* InGaPAs (space group Pmm2), +0.75% biaxial strain in the (001) plane: MACE-MPA-0+D3(BJ) (machine-learned potential) (remark: without LO-TO splitting) highest-frequency Γ mode without LO–TO splitting 317 cm^-1
* ordered GaP0.5As0.5 (space group P3m1, no. 156), (10-10) plane strained biaxially by -1%: DFT-PBEsol (remark: without LO-TO splitting) highest-frequency Γ mode without LO–TO splitting 359 cm^-1
* C2 Ge2 Nb1 Zr3 (space group Cmm2, no. 35): SevenNet-0 (machine-learned potential) (remark: without LO-TO splitting) highest-frequency Γ mode without LO–TO splitting 663 cm^-1
* Au1 Bi8 Sb1 (space group C222, no. 21): SevenNet-l3i5 (machine-learned potential) (remark: without LO-TO splitting) highest-frequency Γ mode without LO–TO splitting 91 cm^-1
* Cu1 Ga2 In1 O4 (space group P-6m2, no. 187): DFT (LDA) (remark: without LO-TO splitting) highest-frequency Γ mode without LO–TO splitting 741 cm^-1
* rocksalt rubidium chloride (space group Fm-3m, no. 225): DFT-PBEsol (remark: without LO-TO splitting) highest-frequency Γ mode without LO–TO splitting 114 cm^-1 [observed: RbCl (Fm-3m): highest zone-centre phonon = 118 cm⁻¹ (film, far-infrared transmission)]
* platinum disulfide (space group P-3m1, no. 164), (0001) plane strained biaxially by +0.8%: PBE+D3(BJ) (remark: without LO-TO splitting) highest-frequency Γ mode without LO–TO splitting 330 cm^-1 [observed: PtS2 (P-3m1): highest zone-centre phonon = 343 cm⁻¹ (film, Raman)]
* rocksalt magnesium sulfide, (001) plane strained biaxially by +3%: DFT-PBE (remark: without LO-TO splitting) highest-frequency Γ mode without LO–TO splitting 272 cm^-1 [observed: unstrained MgS (Fm-3m): highest zone-centre phonon = 240 cm⁻¹ (infrared spectroscopy)]
* 1T-HfS2 (space group P-3m1): PBE+D3(BJ) (remark: without LO-TO splitting) highest-frequency Γ mode without LO–TO splitting 333 cm^-1 [observed: highest zone-centre phonon = 340.2 cm⁻¹ (1T, 300 K, Raman scattering)]
* Ni3SeO6 (space group R3): PET-OMat-S (machine-learned potential) (remark: not the ground state; without LO-TO splitting) highest-frequency Γ mode without LO–TO splitting 626 cm^-1
* wurtzite aluminum arsenide (space group P6_3mc, no. 186), in the unit cell of GaAs: GFN1-xTB (tight binding) (remark: without LO-TO splitting) highest-frequency Γ mode without LO–TO splitting 294 cm^-1 [observed: unstrained AlAs (zinc blende, F-43m): highest zone-centre phonon = 363 cm⁻¹ (Raman)]
* TiSiO4 (space group Cmmm): WC (remark: without LO-TO splitting) highest-frequency Γ mode without LO–TO splitting 848 cm^-1
* In3 N1 P2 (space group P3m1, no. 156): DFT (LDA) (remark: without LO-TO splitting) highest-frequency Γ mode without LO–TO splitting 507 cm^-1
* As1 Br1 Na1 Y1 (space group P4/mmm, no. 123), (001) plane strained biaxially by -2%: DFT-PBEsol (remark: without LO-TO splitting) highest-frequency Γ mode without LO–TO splitting 212 cm^-1
* barium stannate (space group Pm-3m, no. 221), at 8 gigapascals: PET-OMAD-S+D3(BJ) (machine-learned potential) (remark: without LO-TO splitting) highest-frequency Γ mode without LO–TO splitting 705 cm^-1 [observed: BaSnO3 (cubic perovskite, Pm-3m): highest zone-centre phonon = 723 cm⁻¹ (single crystal, LO3 mode, flux-grown, far-IR spectroscopy)]
* zincblende gallium arsenide, (001) plane strained biaxially by -1.5%: DFT-PBEsol (remark: without LO-TO splitting) highest-frequency Γ mode without LO–TO splitting 269 cm^-1 [observed: unstrained GaAs (F-43m): highest zone-centre phonon = 267.5 cm⁻¹ (zone-centre TO phonon)]
* Al1 As2 Ca1 Cu1 (space group Pmmm, no. 47): PET-OMat-S (machine-learned potential) (remark: without LO-TO splitting) highest-frequency Γ mode without LO–TO splitting 228 cm^-1
* CsCl-type MgLa: DFT-PBEsol (remark: without LO-TO splitting) highest-frequency Γ mode without LO–TO splitting 204 cm^-1
* O6 Pb1 Sr2 Ti1 (space group P4/mmm, no. 123): MACE-MPA-0 (machine-learned potential) (remark: without LO-TO splitting) highest-frequency Γ mode without LO–TO splitting 715 cm^-1
* ordered Ta0.5Nb0.5N (space group P-6, no. 174): MACE-MPA-0 (machine-learned potential) (remark: without LO-TO splitting) highest-frequency Γ mode without LO–TO splitting 573 cm^-1
* hafnium monosilicide (space group Cmmm, no. 65): DFT-PBEsol (remark: without LO-TO splitting) highest-frequency Γ mode without LO–TO splitting 318 cm^-1
* C2 Si1 Ti1 (space group P3m1, no. 156), uniaxial ε_[0001] = +1%, ε_⊥ = 0: PET-MAD-S 1.6 (machine-learned potential) (remark: without LO-TO splitting) highest-frequency Γ mode without LO–TO splitting 783 cm^-1
* ordered Mg0.5Hg0.5Se (space group P3m1, no. 156), under uniaxial strain of -1.5% in the [1-100] direction: SevenNet-l3i5 (machine-learned potential) (remark: without LO-TO splitting) highest-frequency Γ mode without LO–TO splitting 254 cm^-1
* Mo1 Ru2 Si6 (space group Immm, no. 71): PET-OMat-S (machine-learned potential) (remark: without LO-TO splitting) highest-frequency Γ mode without LO–TO splitting 421 cm^-1